DFT results

Compound & Space group & Case & Theory & Remark & Calculated band-gap energy [eV] & experiment \\
\hline
SnWO₄ & Pnna, no. 52 & biaxial ε∥ = +0.5%, (001) plane & DD-r²SCANH & - & 2.77 & unstrained SnWO4 (α, orthorhombic, Pnna): band gap 1.7 eV \\
SnCsCO₃F & P-6m2, no. 187 & - & EV93 & - & 2.99 & - \\
wurtz-stannite Cu₂MgSiS₄ & - & biaxial ε∥ = +1%, (001) plane & TM & - & 1.89 & unstrained Cu2MgSiS4 (Pmn21): band gap 3.2 eV (powder, UV/Vis/NIR diffuse reflectance) \\
KN₃ (potassium azide) & R-3m, no. 166 & - & DD-r²SCANH & - & 7.84 & - \\
LiTaIrAl & F-43m & at 8 GPa & HSE06 & - & 1.03 & - \\
CuFr₅O₂Te & P4/mmm, no. 123 & biaxial ε∥ = -3%, (110) plane & HSE06 & - & 1.54 & - \\
SrBaS₂O₈ & R-3, no. 148 & - & vdW-DF-cx & - & 5.86 & - \\
AlB3P2As2 & P3m1 & +2% biaxial strain in the (0001) plane, other dimensions held & PBEsol & - & 0.00 & - \\
InCsBr₂ & R-3m, no. 166 & +2.25% biaxial strain in (0001), no Poisson relaxation & B1WC & - & 3.40 & - \\
Sr2PbO4-type cadmium stannate & - & - & GW (G0W0 from HSE06) & - & 2.14 & - \\
Zn₄S₃Se & Amm2, no. 38 & - & GLLB-SC & - & 3.03 & - \\
SnZn₄Te₅ & I4/mmm, no. 139 & - & optB86b-vdW & - & 0.00 & - \\
Pt₂TaS₃Se₃ & P3m1, no. 156 & [1-100] axis strained uniaxially by -2.4% & rVV10 & - & 0.00 & - \\
RuLaBa₂O₆ & P-1, no. 2 & - & vdW-DF-cx & not the ground state & 0.00 & - \\
PbLi₂GeS₃Se & Cm, no. 8 & - & MS2 & - & 2.23 & - \\
rhombohedral tricalcium silicate & - & - & M06-2X & - & 7.07 & - \\